Computed values

Task: estimate the r2SCAN+rVV10 result for ordered Ga₀.₅Al₀.₅Sb₀.₂₅As₀.₇₅ in Fmm2, #42.
Answer: mean mass of the heavier carrier 0.41 mₑ

Task: estimate the DFT (r2SCAN) result for SiCF2 in P3m1.
Answer: volume 12.9 Å³ per atom

Task: estimate the r2SCAN+D4 result for BiI₂Cl in C2/m, #12.
Answer: holes' least distance to the next band, among the states near their edge 0.02 eV, hole mass in the lightest direction 0.99 mₑ, hole mass in the heaviest direction 2.95 mₑ, holes' distance to the next band at their edge 0.23 eV and mean electron mass within the layers 0.27 mₑ

Q: What does DD-r2SCANH with spin-orbit coupling give for the cesium tin bismuth arsenide Cs₂SnBiAs in C2/m, #12?
A: The calculated band gap is 1.38 eV.

Q: What does r2SCAN+rVV10 give for the lithium tungsten selenide LiW₃Se₉ in P1, #1?
A: The density is 6.91 g/cm³, the cohesive energy is 4.43 eV/atom and the states at Fermi level is 0.091 per eV per atom.

Q: What does DFT (r2SCAN) give for the Mo-Cu-Al compound Mo₂CuAl₅ in P-4m2, #115?
A: The formation energy is -0.36 eV per atom.

Task: estimate the DFT (r2SCAN) result for germanium phosphide in P4/mmm, #123.
Answer: volume 17.9 Å³ per atom
As measured, GeP (C2/m) has a volume of 20.75 Å³/atom (90 K, diffraction).

Task: estimate the DFT (r2SCAN) result for defect chalcopyrite zinc indium selenide.
Answer: electron effective mass 0.15 electron masses

Q: What does r2SCAN+rVV10, for the best-conducting or the mean polarisation give for CaIn2Bi in P4/mmm?
A: The energy of the lowest plasmon for the best-conducting or the mean polarisation is 11.16 eV.

Q: What does r2SCAN+rVV10 give for Ti₆Si₂B in P-62m, #189?
A: The share of sunlight that a flat surface absorbs is 45 %, the plasmonic quality −ε1/ε2 at 633 nm is 0.32 and the reflectance at 633 nm is 61 %.

Q: What does hybrid DFT (HSE06) give for Th₂ZrN₃Br₃ in Pmmn, #59?
A: The calculated band gap is 1.29 eV.

Task: estimate the hybrid DFT (HSE06) result for ordered Mg₀.₅Cd₀.₅S in R-3m, #166.
Answer: calculated band gap 2.42 eV

Task: estimate the DFT (r2SCAN) result for the yttrium gold silicide YAu₄Si₂ in Cmmm, #65.
Answer: density 12.14 g/cm³, energy above competing phases -16 meV/atom, cohesive energy 4.35 eV/atom and states at Fermi level 0.28 per eV per atom

Q: What does DFT (r2SCAN) give for the lithium beryllium fluoride LiBe₂F₅ in C2, #5?
A: The magnetic moment is 0.00 μB per atom.

Q: What does DFT (r2SCAN) give for the calcium palladium boride CaPd₃B in Pm-3m, #221?
A: The width of the hyperbolic range of photon energy is 0.00 eV, the chroma C* is 6, the lightness L* is 82, the redness a* is -3, the yellowness b* is 5 and the least plasma energy over polarisations is 3.98 eV.

Q: What does r2SCAN+rVV10, averaged at 300 K give for the potassium strontium cadmium antimonide K₂SrCdSb₂ in Pmc2₁, #26?
A: The mean hole mass is 0.62 mₑ.

Q: What does r2SCAN+rVV10 give for the K-Ag-Bi compound K₂AgBi in Cmcm, #63?
A: The volume is 34.7 Å³ per atom.
In the lab, K2AgBi (C2221) shows a volume of 35.01 Å³/atom (diffraction).

Task: estimate the hybrid DFT (HSE06) result for GaGeSiP in R3m, #160.
Answer: static dielectric constant 11.9

Task: estimate the DFT (r2SCAN) result for Ag5PS4Cl2 in Amm2.
Answer: static dielectric constant 12.7

Q: What does DFT (r2SCAN) give for Na2SrCdSb2 in Pmn21?
A: The formation energy is -0.74 eV per atom.

Task: estimate the r2SCAN+rVV10 result for the indium tin chloride InSn₂Cl₅ in P2₁/c, #14.
Answer: calculated Kane energy of the transition across the least direct gap 0.00 eV

Q: What does DFT (r2SCAN) give for LiCa₂SiN₃ in C2/c, #15?
A: The static dielectric constant is 19.4.

Q: What does r2SCAN+rVV10 give for the sodium calcium bismuth selenide NaCaBiSe₃ in Cm, #8?
A: The volume is 26.2 Å³ per atom.

Q: What does DFT (PBE) give for the potassium copper sulfide KCu₂S₂ in C2/m, #12?
A: The formation energy is -0.55 eV per atom.

Q: What does hybrid DFT (HSE06) give for CsCu₂SCl in R-3m, #166?
A: The formation energy is -0.98 eV per atom.

Q: What does DFT (r2SCAN) give for wurtz-kesterite Cu₂ZnGeO₄?
A: The formation energy is -1.16 eV per atom.

Task: estimate the r2SCAN+rVV10 result for SrSn2Cl6 in P212121.
Answer: magnetic moment 0.00 μB per atom

Task: estimate the DFT (PBEsol) result for the copper zinc hydride Cu₂Zn₁₀H in P-3m1, #164.
Answer: density 7.84 g/cm³ and states at Fermi level 0.21 per eV per atom

Task: estimate the DFT (r2SCAN) result for LiSrHF2 in P4/mmm.
Answer: highest vibration at Γ, without the longitudinal shift 1151 cm⁻¹, frequency of the strongest infrared line 621 cm⁻¹, share of the strongest infrared line in the strength of all 43 %, strength of the strongest infrared line 1443 km/mol per formula unit and strength per volume of all the infrared lines 60.97 km/mol per Å³

Q: What does at 0 K, r2SCAN give for the lanthanum molybdenum nitride LaMoN₃ in R3c, #161?
A: The largest clamped Pockels coefficient r is 17.88 pm/V, the largest clamped n³r is 663.1 pm/V and the clamped n³r over the permittivity along the field in the best direction is 15.77 pm/V.

Task: estimate the DFT (PBE) result for CsCl-type LuPd in Pm-3m.
Answer: magnetic moment 0.00 μB per atom

Task: estimate the r2SCAN+rVV10 result for the magnesium platinum telluride MgPtTe in F-43m, #216.
Answer: magnetic moment 0.00 μB per atom